crystal & space group & case & expt. & functional & remark & calculated energy band gap [eV] \\
\hline
scandium fluoride ScF$_3$ & Pm-3m & - & - & GW (G₀W₀@HSE06) & - & 11.76 \\
Ta4Mo3Ir & Pmmm & - & - & LDA & - & 0.00 \\
titanium vanadium aluminum nitride Ti$_3$VAl$_2$N$_2$ & P3m1 & (11-20) face, slab thickness = 7.3 Å & - & MS1 & - & 0.00 \\
Al$_3$InP$_2$As$_2$ & R3m & (11-20) face, slab thickness = 8.0 Å & - & HSE06 & - & 1.95 \\
ilmenite TiSnO$_3$ & - & two-dimensional (2D) nanosheet, 1-layer & bulk TiSnO3 (R-3): band gap 1.82 eV (powder, diffuse reflectance) & HSE06 & - & 3.31 \\
barium titanium manganese selenide Ba$_2$TiMnSe$_6$ & - & (10-10)-oriented film, film thickness ~12 Å & - & HSE06 & not the ground state; doubtful & 0.22 \\
LaVO4 & P4/nbm & (100) surface, 8.6 Å film & bulk LaVO4 (monoclinic monazite, P21/c): band gap 3.5 eV (powder) & HSE06 & - & 4.50 \\
AsP3 & P-1 & - & - & PBEsol & - & 0.00 \\
intermetallic Pt$_3$CuAl$_6$ & P3m1 & - & - & HSE03 & - & 0.00 \\
scandium bismuth telluride Sc$_3$BiTe$_2$ & - & (001)-oriented film, ≈12-Å-thick layer, indices in the ordered crystal's lattice basis & - & HSE06 & - & 0.00 \\
Hf2Nb3TiC6 & C2/m & (110) surface, 9.0 Å film & - & HSE06 & - & 0.00 \\
HgS & Pnma & - & HgS (α (trigonal)): band gap 2.0 eV & LDA & - & 1.23 \\